{"formula": "Fe2P2O7", "sg": "P-1", "xc": "r2SCAN+U", "elastic constant (C11) [GPa]": 164, "elastic constant (C12) [GPa]": 123, "elastic constant (C13) [GPa]": 67.7, "elastic constant (C22) [GPa]": 232, "elastic constant (C23) [GPa]": 107, "elastic constant (C33) [GPa]": 149}
{"formula": "LaBaAs2S6", "sg": "P21/c", "xc": "r2SCAN+rVV10", "elastic constant (C11) [GPa]": 50.5, "elastic constant (C12) [GPa]": 15.8, "elastic constant (C13) [GPa]": 26.8, "elastic constant (C22) [GPa]": 54.6, "elastic constant (C23) [GPa]": 33.1, "elastic constant (C33) [GPa]": 75.1}
{"formula": "CuIrRhSi", "sg": "F-43m", "xc": "DFT-r2SCAN", "elastic constant (C11) [GPa]": 380, "elastic constant (C12) [GPa]": 213, "elastic constant (C44) [GPa]": 102}
{"formula": "GaRh7", "sg": "Fm-3m", "xc": "DFT-r2SCAN", "elastic constant (C11) [GPa]": 387, "elastic constant (C12) [GPa]": 201, "elastic constant (C44) [GPa]": 170}
{"formula": "Nd2BaO4", "sg": "Pnma", "xc": "DFT-r2SCAN", "elastic constant (C44) [GPa]": 53.4, "elastic constant (C55) [GPa]": 47.2, "elastic constant (C66) [GPa]": 46.0}
{"formula": "Zn3Pt2Sr3", "sg": "Cmcm", "xc": "DFT-r2SCAN", "elastic constant (C44) [GPa]": 17.6, "elastic constant (C55) [GPa]": 27.4, "elastic constant (C66) [GPa]": 20.5}
{"formula": "Pd3BaS4", "sg": "Pm-3n", "xc": "DFT-r2SCAN", "elastic constant (C11) [GPa]": 139, "elastic constant (C12) [GPa]": 67.8, "elastic constant (C44) [GPa]": 50.7}
{"formula": "RhF4", "sg": "P21/c", "xc": "r2SCAN+rVV10", "elastic constant (C44) [GPa]": 56.3, "elastic constant (C55) [GPa]": 29.3, "elastic constant (C66) [GPa]": 18.2, "elastic constant (C15) [GPa]": -7.3, "elastic constant (C25) [GPa]": -21.8, "elastic constant (C35) [GPa]": -29.0}
{"formula": "Zn2Cu6Ca3", "sg": "Im-3m", "xc": "DFT-r2SCAN", "elastic constant (C11) [GPa]": 103, "elastic constant (C12) [GPa]": 49.0, "elastic constant (C44) [GPa]": 29.7}
{"formula": "Sr2MnNbO6", "sg": "I4/m", "xc": "r2SCAN+U", "elastic constant (C11) [GPa]": 294, "elastic constant (C12) [GPa]": 94.3, "elastic constant (C13) [GPa]": 105, "elastic constant (C33) [GPa]": 224, "elastic constant (C44) [GPa]": 70.2, "elastic constant (C66) [GPa]": 98.3}
{"formula": "AuY4TeS2", "sg": "P2/m", "xc": "DFT-r2SCAN", "elastic constant (C44) [GPa]": 56.8, "elastic constant (C55) [GPa]": 58.9, "elastic constant (C66) [GPa]": 39.2, "elastic constant (C15) [GPa]": -19.9, "elastic constant (C25) [GPa]": 24.5, "elastic constant (C35) [GPa]": -4.0}
{"formula": "InHo2", "sg": "P63/mmc", "xc": "DFT-r2SCAN", "elastic constant (C11) [GPa]": 102, "elastic constant (C12) [GPa]": 60.6, "elastic constant (C13) [GPa]": 25.5, "elastic constant (C33) [GPa]": 110, "elastic constant (C44) [GPa]": 38.2}
{"formula": "AgPtMgY", "sg": "F-43m", "xc": "DFT-r2SCAN", "elastic constant (C11) [GPa]": 124, "elastic constant (C12) [GPa]": 79.3, "elastic constant (C44) [GPa]": 16.4}
{"formula": "CaF2", "sg": "Fm-3m", "xc": "DFT-r2SCAN", "elastic constant (C11) [GPa]": 172, "elastic constant (C12) [GPa]": 48.6, "elastic constant (C44) [GPa]": 35.2, "experimental value": "C11 = 161.2 GPa (300 K, ultrasonic pulse-echo), C12 = 47 GPa (single crystal, 298 K), C44 = 33.8 GPa (298 K, ultrasonic pulse superposition)"}
{"formula": "CuLi3O3", "sg": "P42/mnm", "xc": "DFT-r2SCAN", "elastic constant (C11) [GPa]": 126, "elastic constant (C12) [GPa]": 69.7, "elastic constant (C13) [GPa]": 62.9, "elastic constant (C33) [GPa]": 132, "elastic constant (C44) [GPa]": 32.4, "elastic constant (C66) [GPa]": 69.8}
{"formula": "Ba2PtP2", "sg": "C2/m", "xc": "r2SCAN+rVV10", "elastic constant (C46) [GPa]": 2.2}
{"formula": "Rh2PrGe2", "sg": "I4/mmm", "xc": "DFT-r2SCAN", "elastic constant (C11) [GPa]": 217, "elastic constant (C12) [GPa]": 103, "elastic constant (C13) [GPa]": 92.6, "elastic constant (C33) [GPa]": 178, "elastic constant (C44) [GPa]": 80.8, "elastic constant (C66) [GPa]": 98.9}
{"formula": "SnNb5", "sg": "Cmmm", "xc": "DFT-r2SCAN", "elastic constant (C44) [GPa]": 57.7, "elastic constant (C55) [GPa]": 76.7, "elastic constant (C66) [GPa]": 36.9}
{"formula": "In2BiSe4", "sg": "Imma", "xc": "r2SCAN+rVV10", "elastic constant (C44) [GPa]": 11.9, "elastic constant (C55) [GPa]": 7.8, "elastic constant (C66) [GPa]": 7.0}
{"formula": "Ba2Co(BO3)2", "sg": "C2/m", "xc": "r2SCAN+U", "elastic constant (C44) [GPa]": 11.6, "elastic constant (C55) [GPa]": 22.6, "elastic constant (C66) [GPa]": 65.0, "elastic constant (C15) [GPa]": -7.8, "elastic constant (C25) [GPa]": 10.5, "elastic constant (C35) [GPa]": -2.3}
{"formula": "ZnFe2Zr2", "sg": "Immm", "xc": "DFT-r2SCAN", "elastic constant (C44) [GPa]": 27.7, "elastic constant (C55) [GPa]": 65.8, "elastic constant (C66) [GPa]": 71.7}
{"formula": "Fe2CaAsN", "sg": "Cmcm", "xc": "DFT-r2SCAN", "elastic constant (C44) [GPa]": 76.4, "elastic constant (C55) [GPa]": 82.4, "elastic constant (C66) [GPa]": 61.8}
{"formula": "C2H7GdO8S", "sg": "P-1", "xc": "r2SCAN+rVV10", "elastic constant (C11) [GPa]": 123, "elastic constant (C12) [GPa]": 25.5, "elastic constant (C13) [GPa]": 42.7, "elastic constant (C22) [GPa]": 107, "elastic constant (C23) [GPa]": 28.7, "elastic constant (C33) [GPa]": 70.3}
{"formula": "orthorhombic FeNdO3", "xc": "r2SCAN+U", "elastic constant (C44) [GPa]": 95.4, "elastic constant (C55) [GPa]": 81.0, "elastic constant (C66) [GPa]": 111}
{"formula": "Pt2AgO6", "sg": "P-31m", "xc": "DFT-r2SCAN", "elastic constant (C11) [GPa]": 261, "elastic constant (C12) [GPa]": 128, "elastic constant (C13) [GPa]": 81.4, "elastic constant (C33) [GPa]": 118, "elastic constant (C44) [GPa]": 16.2, "elastic constant (C15) [GPa]": -18.6}
{"formula": "Ti2CrS4", "sg": "C2/m", "xc": "DFT-r2SCAN", "elastic constant (C46) [GPa]": -8.5}
{"formula": "MgRhAuZn", "sg": "Pmmm", "xc": "DFT-r2SCAN", "elastic constant (C11) [GPa]": 168, "elastic constant (C12) [GPa]": 124, "elastic constant (C13) [GPa]": 110, "elastic constant (C22) [GPa]": 213, "elastic constant (C23) [GPa]": 101, "elastic constant (C33) [GPa]": 208}
{"formula": "CoLuC2", "sg": "Amm2", "xc": "DFT-r2SCAN", "elastic constant (C44) [GPa]": 150, "elastic constant (C55) [GPa]": 90.1, "elastic constant (C66) [GPa]": 91.0}
{"formula": "KSnPS4", "sg": "P21/c", "xc": "DFT-r2SCAN", "elastic constant (C11) [GPa]": 14.5, "elastic constant (C12) [GPa]": 5.0, "elastic constant (C13) [GPa]": 4.1, "elastic constant (C22) [GPa]": 25.7, "elastic constant (C23) [GPa]": 13.0, "elastic constant (C33) [GPa]": 17.9}
{"formula": "Ag2Ba3", "sg": "I4/mmm", "xc": "r2SCAN+rVV10", "elastic constant (C11) [GPa]": 38.3, "elastic constant (C12) [GPa]": 12.0, "elastic constant (C13) [GPa]": 12.3, "elastic constant (C33) [GPa]": 31.2, "elastic constant (C44) [GPa]": 9.2, "elastic constant (C66) [GPa]": 6.8}
{"formula": "La2GeO2S3", "sg": "Pnma", "xc": "DFT-r2SCAN", "elastic constant (C11) [GPa]": 156, "elastic constant (C12) [GPa]": 45.8, "elastic constant (C13) [GPa]": 31.4, "elastic constant (C22) [GPa]": 121, "elastic constant (C23) [GPa]": 46.5, "elastic constant (C33) [GPa]": 133}
{"formula": "In3TaZr4", "sg": "I4/mmm", "xc": "DFT-r2SCAN", "elastic constant (C11) [GPa]": 182, "elastic constant (C12) [GPa]": 42.9, "elastic constant (C13) [GPa]": 108, "elastic constant (C33) [GPa]": 123, "elastic constant (C44) [GPa]": 83.9, "elastic constant (C66) [GPa]": 23.6}